Calculations on orthorhombic manganese tetraboride (MnB4) (space group Immm, orthorhombic) (alternating spin-up and spin-down (001) planes) with LDA yield a volume of 7 Å³ per atom. Measurements on MnB4 (C2/m) find a volume of 7.33 Å³/atom (diffraction). With PBEsol, we obtain for Hf4Zr2SiGeO16 (space group P-4m2) a volume of 12 Å³ per atom. With GFN1-xTB (tight binding), we obtain for tetragonal SnSi4Ge5 (space group I-4m2, tetragonal) (uniaxial strain ∥ [001]: -1%) a volume of 24 Å³ per atom. With SevenNet-l3i5 (machine-learned potential), we obtain for cubic tin (Sn) (space group Pm-3m, cubic) a volume of 30 Å³ per atom. Experiment gives Sn (I41/amd) a volume of 27.05 Å³/atom (diffraction). With PBE, we obtain for KLaTi2O6 (space group Cm) a volume of 12 Å³ per atom. Calculations on hexagonal copper monoselenide (at a pressure of 9 GPa) with PBEsol yield a volume of 18 Å³ per atom. Experiment gives CuSe (P63/mmc) at ambient pressure a volume of 19.31 Å³/atom (diffraction). With CHGNet 0.3.0 (machine-learned potential), we obtain for Li2NbBiSe6 (space group R-3) a volume of 27 Å³ per atom. With PET-OMAD-S+D3(BJ) (machine-learned potential), we obtain for AlBN2 (space group P-3m1) (at 1.5 GPa) a volume of 11 Å³ per atom. Calculations on rhombohedral Co4GeSi3 (space group R3, rhombohedral) (at a pressure of 6 GPa) with PBE yield a volume of 11 Å³ per atom. Calculations on trigonal Hg3Zn2CdS3Se3 (space group P31m, trigonal) with PET-OMAD-S (machine-learned potential) yield a volume of 25 Å³ per atom. With SevenNet-0 (machine-learned potential), we obtain for cubic cesium thallium trichloride (space group Fm-3m, cubic) (uniaxial strain ∥ [111]: -3%) a volume of 36 Å³ per atom. Calculations on trigonal PdNi6Cu2Sn3 (space group P-3m1, trigonal) (at a pressure of 6 GPa) with PBEsol yield a volume of 13 Å³ per atom. Calculations on WSTe (space group P-3m1) with SevenNet-0+D3(BJ) (machine-learned potential) yield a volume of 20 Å³ per atom. Calculations on tetragonal HfZr2TiO8 (space group P-42m, tetragonal) (biaxial ε∥ = +1.5%, (001) plane) with PET-OMat-S+D3(BJ) (machine-learned potential) yield a volume of 11 Å³ per atom. With PBEsol, we obtain for orthorhombic Nb2VN3 (space group Immm, orthorhombic) a volume of 10 Å³ per atom. With revPBE, we obtain for altaite (lead(II) telluride) (uniaxial strain ∥ [001]: -2%) a volume of 36 Å³ per atom. Measurements on unstrained PbTe (Fm-3m) find a volume of 33.90 Å³/atom (diffraction). Calculations on cubic Mn6AlGaC2 (space group Fm-3m, cubic) (alternating spin-up and spin-down (111) planes) with PBE yield a volume of 11 Å³ per atom. With PET-OMat-S (machine-learned potential), we obtain for hexagonal silicon carbide (SiC) (space group P-6m2, hexagonal) a volume of 11 Å³ per atom. In experiments on SiC (27-layer polytype, R3m), the volume is 10.34 Å³/atom (diffraction). Calculations on rhombohedral InFeO3 (space group R3c, rhombohedral) (alternating spin-up and spin-down (0001) planes) with LDA yield a volume of 11 Å³ per atom. When InFeO3 (P63/mmc) is measured, the volume is 11.67 Å³/atom (296 K, diffraction). With Stillinger-Weber (force field), we obtain for trigonal Cd4Zn2S3Se3 (space group P3m1, trigonal) (biaxial ε∥ = +0.75%, (0001) plane) a volume of 25 Å³ per atom. With PET-OMat-S (machine-learned potential), we obtain for pyrite-type titania (space group Pa-3, cubic) a volume of 10 Å³ per atom. When TiO2 (P42/mnm) is measured, the volume is 10.39 Å³/atom (diffraction). With PET-OMAD-S (machine-learned potential), we obtain for cubic Al4SbAs3 (space group P-43m, cubic) a volume of 24 Å³ per atom. Calculations on CoSi2 (space group I4/mmm) with PBE yield a volume of 12 Å³ per atom. In the lab, CoSi2 (Fm-3m) shows a volume of 12.87 Å³/atom (diffraction). With PBEsol, we obtain for orthorhombic Y2In3GaN6 (space group Pmm2, orthorhombic) (at a pressure of 4 GPa) a volume of 12 Å³ per atom.